Calculated properties

PBE0 predicts that Y5Pb3 [P63/mcm] has a formation energy of -0.8 eV per atom. Experimentally, Y5Pb3 (P63/mcm) has a formation enthalpy of -535.2 kJ/mol (direct isoperibol calorimetry).
r2SCAN+D4 gives aluminum bromide (AlBr3) [P2_1/c] a formation energy of -1.2 eV per atom. Experiment gives AlBr3 (P21/c) a formation enthalpy of -527.2 kJ/mol, or -1.366 eV/atom (298.15 K, evaluated thermochemical table).
rVV10 predicts that B4C [Cm] has a formation energy of -0.1 eV per atom. Experimentally, B4C (R-3m) has a formation enthalpy of -71.55 kJ/mol, or -0.1483 eV/atom (298 K).
LDA gives ScCu2 [I4/mmm] a formation energy of -0.3 eV per atom.
revPBE+D3 gives CsIO3 [R3m] a formation energy of -0.9 eV per atom. In the lab, CsIO3 (phase not stated) shows a formation enthalpy of -526.3 kJ/mol (298 K).
vdW-DF-cx gives Ba6BiB3S12 [P2_1/c] a formation energy of -1.5 eV per atom.
PBEsol gives half-Heusler LiCdP a formation energy of -0.5 eV per atom.
HSE06 gives cubic perovskite BaTiO3 a formation energy of -3.2 eV per atom. Experimentally, BaTiO3 (P4mm) has a formation enthalpy of -1659.8 kJ/mol (298 K).
BLYP predicts that cesium lutetium selenide (CsLu7Se11) [Cmce] has a formation energy of -1.9 eV per atom.
RPBE predicts that La4InSbS9 [P4_12_12] has a formation energy of -1.6 eV per atom.
BEEF-vdW predicts that Ba6Al4(B6O13)(B6O14)(BO3)2 [P-1] has a formation energy of -2.8 eV per atom.
BLYP gives AlB2-type CrB2 a formation energy of -0.3 eV per atom. Measurements on CrB2 (P6/mmm) find a formation enthalpy of -125.4 kJ/mol (298 K).
r2SCANh predicts that EuCdGeSe4 [Ama2] has a formation energy of -1.1 eV per atom.
HSE06 gives zinc-blende BeTe a formation energy of -0.5 eV per atom.
optB86b-vdW predicts that rock-salt SnTe [Fm-3m] has a formation energy of -0.3 eV per atom. Measurements on it find a formation enthalpy of -60.67 kJ/mol (298 K, mass spectrometry of the vapour).
PBE0 gives gallium niobium sulfide (GaNb4S8) [F-43m] a formation energy of -1.2 eV per atom.
r²SCAN predicts that Ni3Sn-type LaAl3 [P63/mmc] has a formation energy of -0.5 eV per atom. Measurements on it find a formation enthalpy of -176 kJ/mol (powder, direct calorimetry).
r2SCAN0 gives alunite (KAl3(SO4)2(OH)6) a formation energy of -2.0 eV per atom. When KAl3(SO4)2(OH)6 (R-3m) is measured, the formation enthalpy is -2.0608 eV/atom (alunite, 298 K, synthetic, almost stoichiometric).
RPBE gives LaV2Al20 intermetallic [Fd-3m] a formation energy of -0.2 eV per atom.
rVV10 predicts that helvine (Be3Mn4Si3O12S) has a formation energy of -2.4 eV per atom.
LAK gives barium bismuth indium selenide (Ba2BiInSe5) [Cmc2_1] a formation energy of -1.4 eV per atom.
LDA gives Na2CdGe2Se6 [Cc] a formation energy of -0.6 eV per atom.
OFR2 gives ZrIrSn [P-62c] a formation energy of -0.8 eV per atom.
MS2 gives monoclinic WO2 a formation energy of -1.9 eV per atom. In the lab, it shows a formation enthalpy of -570 kJ/mol, or -1.97 eV/atom (298 K).
r2SCAN-L predicts that nickel boride (NiB) [Cmcm] has a formation energy of -0.2 eV per atom. Experimentally, NiB (Cmcm) has a formation enthalpy of -46.4 kJ/mol (orthorhombic, 298 K).
HSE06 predicts that rock-salt TaC [Fm-3m] has a formation energy of -0.7 eV per atom. In the lab, it shows a formation enthalpy of -35 kcal/mol (298 K).
revTPSS predicts that niobium silicide (Nb5Si3) [I4/mcm] has a formation energy of -0.8 eV per atom. Experiment gives Nb5Si3 (I4/mcm) a formation enthalpy of -485.3 kJ/mol (298 K).
HSE06 predicts that ZrTe3O8 [Ia-3] has a formation energy of -1.6 eV per atom.
BLYP predicts that barium gadolinium zinc oxide (BaGd2ZnO5) [Pnma] has a formation energy of -2.9 eV per atom.
r²SCAN gives CoS2 [Pa-3] a formation energy of -0.5 eV per atom. Experiment gives CoS2 (Pa-3) a formation enthalpy of -32.1 kcal/mol (cattierite, 298 K).
BEEF-vdW gives Sc5Sn3 [P63/mcm] a formation energy of -0.6 eV per atom.
rVV10 gives delafossite CuGaO2 a formation energy of -1.4 eV per atom.